Task: estimate the PBEsol result for GeMn₂F₆ (P3̄1m, #162) (remark: doubtful).
Answer: average electron effective mass 3.48 m₀

Q: What does SevenNet-l3i5 (machine-learned potential) give for Mn₃SO₈ (P2, #3) (remark: not the ground state; without LO-TO splitting)?
A: The ω_max(Γ) is 795 cm^-1.

Q: What does PET-OMat-S (machine-learned potential) give for GeSn11 (P31m) (+4.5% shear strain between [0001] and [1-100])?
A: The E(ε) − E(0) is 4.266 meV atom⁻¹ and the shear stress is 0.864 GPa.

Task: estimate the r2SCAN result for tungsten(VI) sulfide (Pm3̄m, #221) (under uniaxial strain of +1% in the [111] direction) (remark: doubtful: the k-mesh, or the interpolation on it, may be too coarse).
Answer: lattice constant a 4.670 Å, ρ 4.565 g/cm3, average nearest-neighbor distance 2.335 Å, shortest center-to-vertex distance in the S coordination polyhedron 2.335 Å, first-shell S bond distance (max.) 2.335 Å and average transverse strain -0.370 %

Q: What does PBEsol give for Mg₂HgZn₂Te₅ (R3m, #160)?
A: The atomic volume is 31 Å³ per atom.

Q: What does HSE06 give for Ti₂Co (I4/mmm, #139) (under uniaxial strain of +1.2% in the [110] direction)?
A: The atomic volume is 15 Å³ per atom.
Experimentally, unstrained Ti2Co (Fd-3m) has a volume of 12.70 Å³/atom (diffraction).

Q: What does WC give for B2 PdCu (Pm-3m) (remark: doubtful: it includes the strain energy of another functional's geometry)?
A: The E_form is -0.1 eV per atom.
When it is measured, the formation enthalpy is -25.3 kJ/mol, or -0.131 eV/atom.

Q: What does r²SCAN+D4 give for CH₈N₄O₄Te (P1̄, #2) (remark: doubtful: it includes the strain energy of another functional's geometry)?
A: The E_form is -0.5 eV per atom.

Task: estimate the LDA (VWN) result for ScRhNiSn (I4̄m2, #119) (in the ScRhPtSn lattice).
Answer: mean Fermi velocity ⟨vF⟩ 2.020 10⁵ m/s and maximum atom-resolved spin moment 0.000 Bohr magnetons

Q: What does PBEsol give for CrNi₂ (Fmmm, #69)?
A: The ρ is 8.830 g/cm3, the average nearest-neighbor distance is 2.446 Å, the lattice constant a is 3.455 Å, the lattice parameter b is 3.464 Å, the unit-cell parameter c is 10.64 Å and the average Ni-site bond length (12 nearest neighbors) is 2.468 Å.

Q: What does r²SCAN+D3(BJ) give for C16H12N2O8PtS4 (P-1) (at 2 GPa) (remark: without LO-TO splitting)?
A: The ω_max(Γ) is 3259 cm^-1.

Q: What does PBEsol give for Mg₂MnTeO₆ (P1, #1) (spin spiral, turn angle 120°)?
A: The maximum atom-resolved spin moment is 4.343 Bohr magnetons and the energy relative to the ferromagnetically initialized state is -27.32 meV per Mn atom.